Calculated properties

TeS<sub>3</sub> (space group Im-3m), (111) slab, 9.6 Å slab | RPBE | conduction band minimum below the vacuum level: 5.22 eV
Co<sub>3</sub>Pt<sub>2</sub>Cu<sub>3</sub> (space group P4mm), substitutional Ir impurity at the Pt site (next to 4 Co and 8 Cu), with 25% iridium | GGA-PBEsol | lattice parameter along the a axis: 3.655 angstrom | unit-cell parameter c: 7.197 angstrom | ⟨d⟩ from the doped site to its 12 NNs: 2.573 angstrom | change in average atomic volume: -0.346 %
Cd<sub>3</sub>STe<sub>2</sub> (space group I-4m2), (100) slab, 6.8 Å slab | GGA-PBE | surface energy γ: 0.24 J/m2
GaTe, sheet | HSE06+D3(BJ) | conduction band minimum below the vacuum level: 3.35 eV
Pt2B (space group P63/mmc), (10-10) surface, 10.2 Å film | GGA-PBE (remark: doubtful: the cells may differ in a second way, such as a distortion that only some of them made, so their differences needn't come from the stated change) | surface energy γ: 1.11 J/m2
SiGe<sub>5</sub> (space group I-4m2), (100) slab, 6.0 Å layer with hydrogen surface passivation | HSE06@PBE | VBM depth below vacuum: 4.94 eV
FeNiB<sub>2</sub>, thin (010)-oriented layer, about 9 Å thick, orientation given in the ordered crystal's axes, with manganese in place of the outermost iron | GGA-PBE | magnetization M: 0.14 μB/atom
BaSr (space group Pm-3m), substitutional K impurity at the Ba site, 1 in every 16 substituted | GGA-PBE | density of states N(E) averaged over approximately E<sub>F</sub> ± 0.4 eV: 1.497 states/eV per atom
MgZn<sub>3</sub>O<sub>4</sub> (space group Cm), (010) slab, 8.1 Å slab | r²SCAN | conduction band minimum below the vacuum level: 3.90 eV
TiSeTe (space group P-6m2), Sb substituting for Te, 1 in 8 | rev-vdW-DF2 | density of states N(E) averaged over approximately E<sub>F</sub> ± 0.4 eV: 0.735 states/eV per atom
InGaN<sub>2</sub> (space group R3m), (11-20) slab, 8.4 Å slab | GGA-PBEsol | average nearest-neighbor distance: 1.957 angstrom | z<sub>max</sub> − z<sub>min</sub> of the slab's atomic positions: 7.099 angstrom | shortest interatomic distance: 1.858 angstrom
AuMgPt<sub>4</sub> (space group Pm) | GGA-PBEsol (remark: doubtful) | density of states N(E) averaged over approximately E<sub>F</sub> ± 0.4 eV: 0.711 states/eV per atom
Ge<sub>3</sub>Si<sub>3</sub>N<sub>8</sub> (space group Pm), substitutional Ga impurity at the Ge site (site 2 of 3), 1 in every 6 substituted | GGA-PBE (remark: doubtful: the moment doesn't fit the electron count, so bands are partly filled on this k-mesh) | calculated largest E<sub>g</sub> near the Fermi energy: 2.955 eV | calculated energy of the lowest unoccupied state relative to the highest occupied state: 0.000 eV
HfZrTi<sub>2</sub>N<sub>4</sub> (space group I-4m2), neutral vacancy on the Ti sublattice (site 2 of 2), supercell size: 32 atoms | r²SCAN | average outward displacement of the defect's nearest neighbors: 0.102 angstrom | maximum atomic displacement in the host lattice: 0.104 angstrom
β-FeB (space group Pnma), (010) surface, 4.4 Å film | GGA-PBEsol | density of states N(E) averaged over approximately E<sub>F</sub> ± 0.2 eV: 0.928 states/eV per atom | spin polarisation near the Fermi level: -41.50 % | largest single-site spin moment (m<sub>max</sub>): 1.594 μ_B
NbWMo<sub>2</sub>S<sub>8</sub> (space group P1) | GGA-PBEsol (remark: doubtful) | density of states N(E) averaged over approximately E<sub>F</sub> ± 0.4 eV: 0.243 states/eV per atom
BaPd<sub>2</sub>PAs (space group P4/mmm) | GGA-PBEsol | second-order elastic constant C<sub>44</sub>: 27.04 GPa
KZnBi (space group P4/nmm), neutral Zn-on-Bi antisite, 24-atom supercell, referenced to the pure elements | PET-OMAD-S (machine-learned potential) | E<sub>form</sub>: 1.44 eV
WMo<sub>3</sub>S<sub>8</sub> (space group Pmm2), substitutional P impurity at the S site (site 3 of 4), 1 in every 16 substituted | PET-OMAD-S+D3(BJ) (machine-learned potential) | substitution energy: 1.54 eV
Al2O3 (space group R-3), (11-20) surface, 4.8 Å film | HSE06@PBE | VBM depth below vacuum: 8.34 eV
Cu4TiP2As2 (space group P4/mmm) | GGA-PBEsol | lattice parameter along the a axis: 3.510 angstrom | unit-cell parameter c: 11.60 angstrom
LaYAl2O6 (space group R32), neutral Al vacancy, 40-atom cell | GGA-PBE | average outward displacement of the defect's nearest neighbors: 0.143 angstrom | maximum atomic displacement in the host lattice: 0.607 angstrom
Pt2SSe2Te (space group Pm), Bi substituting for Se (site 1 of 2), 25% Bi | PBE+D3(BJ) | density of states N(E) averaged over approximately E<sub>F</sub> ± 0.4 eV: 0.261 states/eV per atom
YCu<sub>3</sub>Te<sub>3</sub> (space group R-3), neutral vacancy on the Cu sublattice, supercell size: 28 atoms | GGA-PBEsol | average outward displacement of the defect's nearest neighbors: -0.041 angstrom | maximum atomic displacement in the host lattice: 0.250 angstrom
Ga<sub>2</sub>Al<sub>2</sub>SbAs<sub>3</sub> (space group R3m) | LDA (remark: doubtful: it includes the strain energy of another functional's geometry) | ΔE<sub>f</sub>: -0.31 eV per atom
PtZnGa<sub>2</sub>Al<sub>2</sub> (space group R3m), (010) slab, 6.3 Å slab | SevenNet-l3i5 (machine-learned potential) | surface energy γ: 0.93 J/m2
LaNi<sub>2</sub>Ge<sub>2</sub> (space group I4/mmm), neutral vacancy on the La sublattice, 25-atom supercell, referenced to the pure elements | LDA (remark: doubtful: it includes the strain energy of another functional's geometry) | E<sub>form</sub>: 4.69 eV
HgBrI (space group P-4m2) | MACE-MPA-0+D3(BJ) (machine-learned potential) | ΔE<sub>f</sub>: -0.65 eV per atom
WMoN<sub>2</sub> (space group P3m1), (11-20) slab, 7.2 Å slab | GGA-PBE | WF: 3.93 eV
ω-Ti, (10-10) slab, 12.9 Å slab | LDA | WF: 3.86 eV; vs experimental value: Ti (P63/mmc): work function 4.33 eV
YIn<sub>2</sub>N<sub>3</sub> (space group Immm), (010) slab, 7.2 Å slab | PBE+rVV10L | conduction band minimum below the vacuum level: 3.71 eV
CaAu<sub>2</sub>Cd (space group Fm-3m), (110) slab, 7.3 Å slab | r²SCAN | calculated VBM–CBM gap: 0.00 eV